Simulation summary

SevenNet-l3i5+D3(BJ) (machine-learned potential) predicts that SOBr2 in P21/m has an E_f of -0.64 eV per atom. optPBE-vdW gives YSeH in P63/mmc an E_f of -1.49 eV per atom. GGA-PBEsol predicts that BaInN in P4/nmm has an E_f of -0.43 eV per atom. GGA-PBEsol gives BP in R-3m an E_f of -0.34 eV per atom. In experiments on BP (F-43m), the formation enthalpy is -115.5 kJ/mol (298 K, fluorine combustion calorimetry). LDA gives CuRh2Pt in I4/mmm (remark: doubtful: it includes the strain energy of another functional's geometry) an E_f of 0.02 eV per atom. HSE06 predicts that Y2ScZn3 in P4/mmm has an E_f of -0.39 eV per atom. GGA-PBEsol gives BaSr4N2Te2 in C2/m an E_f of -1.04 eV per atom. GGA-PBEsol predicts that Sr2SnPbSi in Pm has an E_f of -0.43 eV per atom. GGA-PBEsol gives KLaSrF6 in P3 an E_f of -3.80 eV per atom. PET-MAD-S 1.6+D3(BJ) (machine-learned potential) predicts that Ba4Cl3FAt4 in I-42m has an E_f of -2.66 eV per atom. GGA-PBEsol gives LaSF in P63/mmc an E_f of -3.12 eV per atom. HSE06 gives Cu2InAlS2Se2 in C2 an E_f of -0.75 eV per atom. HSE06 gives Lu2HfIr3Co3In3 in Imm2 (remark: not the ground state) an E_f of -0.62 eV per atom. GGA-PBEsol predicts that Cd3ZnTe4 in R3m has an E_f of -0.37 eV per atom. RPA@r2SCAN gives HfRuIrAl in F-43m an E_f of -1.00 eV per atom. r²SCAN predicts that Sc2HfGa in P4/mmm has an E_f of -0.33 eV per atom. GGA-PBEsol predicts that In2Ga3P3O3 in Pmm2 has an E_f of -0.81 eV per atom. r²SCAN gives Zr3InC in Pm-3m an E_f of -0.68 eV per atom. TM predicts that CdHg2Se3 in P3m1 has an E_f of -0.25 eV per atom. AM05 predicts that MgZr3Au2NiAl2 in Amm2 has an E_f of -0.56 eV per atom. GGA-PBEsol predicts that SrAl2Te4 in Cccm has an E_f of -0.82 eV per atom. PET-MAD-S 1.6 (machine-learned potential) gives SrAl2C2 in P-3m1 an E_f of -0.26 eV per atom. GGA-PBEsol gives KCl2 in C2/m an E_f of -1.40 eV per atom. r2SCAN+rVV10 gives Pd4AlGa3 in Im-3m an E_f of -0.65 eV per atom. HSE06 predicts that YTaAl in P4/nmm has an E_f of -0.28 eV per atom. SevenNet-l3i5 (machine-learned potential) predicts that Y2LuAlO6 in R-3 has an E_f of -3.35 eV per atom. PET-OMAD-S (machine-learned potential) predicts that Ga3BN4 in Cm has an E_f of -0.56 eV per atom. PET-OMat-S (machine-learned potential) predicts that HfTi2Zn3 in P4/mmm has an E_f of -0.20 eV per atom. r²SCAN gives ScWO4 in Cmmm an E_f of -2.85 eV per atom. GGA-PBEsol predicts that Mn2FeZn in P4/mmm has an E_f of 0.12 eV per atom. RPA@r2SCAN predicts that CoAs2O6 in P-31m (remark: not the ground state) has an E_f of -1.44 eV per atom. GGA-PBEsol predicts that Cr7Ir in I4/mmm (remark: doubtful) has an E_f of 0.03 eV per atom.